| formula | space group | system | functional | remark | result | experimental value |
|---|---|---|---|---|---|---|
| Be3 Co1 Mn1 Zn3 | P-4m2, No. 115 | +1.5% shear, axes [110] and [001] | DFT-LDA | - | magnetization M 0.2 μ_B/atom | - |
| Bi1 K1 Mg1 | P4/nmm, No. 129 | - | GGA-PBEsol | - | theoretical minimum direct band gap 0.459 eV | band gap 0.02 eV (single crystal, 5.2 K, scanning tunnelling spectroscopy) |
| S1 Ta1 Te1 | - | 2D sheet, +2% in-plane biaxial strain | GGA-PBE | - | near-Fermi-level density of states (DOS, window half-width ≈ 0.2 eV) 0.784 states/eV per atom; strain energy per atom 7.646 meV atom⁻¹; average in-plane stress σ2D (+ tensile, − compressive) 1.732 N/m | - |
| Co3Pt2Si10 | C2/m | - | GGA-PBE | doubtful: it includes the strain energy of another functional's geometry | formation energy from the elements -0.5 eV per atom | - |